| crystal | space group | case | lab value | theory | cell volume per atom [Å^3/atom] |
|---|---|---|---|---|---|
| diphosphorus trioxide | No. 227 | - | P2O3 (P21/m): volume = 16.60 Å³/atom (diffraction) | r²SCAN+D4 | 16.6 |
| ordered Sn0.75Si0.25O2 | No. 148 | +1% (0001) biaxial strain | - | PBEsol | 10.3 |
| FeCo2Au4 | R-3m | - | - | PET-OMat-S (machine-learned potential) | 15.4 |
| SrMn2As2 | No. 164 | FM ordering | - | PBEsol | 19.6 |
| SiPb | Pm-3m | - | - | SevenNet-l3i5 (machine-learned potential) | 24.0 |
| ordered Ta0.75Nb0.25Ni2 | No. 156 | - | - | PBEsol | 12.5 |
| KZn2Ga2 | No. 129 | - | - | PW91 | 22.1 |
| VWN2 | No. 25 | -0.8% axial strain in the [001] direction | - | PET-OMat-S (machine-learned potential) | 9.5 |
| GeSi3C4 | Pmm2 | -2% biaxial strain in the (001) plane | - | LDA | 10.4 |
| ordered Sn0.5Ge0.5Se0.125Te0.875 | No. 8 | - | - | r2SCAN | 30.3 |
| ordered Sn0.6Si0.4 | No. 160 | - | - | GFN1-xTB (tight binding) | 28.8 |
| MnTl2O4 | Fd-3m | - | - | PBE+U | 15.1 |
| Cu3NbTe2S2 | No. 35 | - | - | MACE-MPA-0+D3(BJ) (machine-learned potential) | 22.5 |
| In2GaSb3 | No. 44 | - | - | WC | 32.4 |
| orthorhombic calcium chloride | No. 58 | - | volume = 28.09 Å³/atom (diffraction) | optB88-vdW | 27.5 |
| rubidium ozonide | No. 140 | - | - | SevenNet-l3i5 (machine-learned potential) | 20.0 |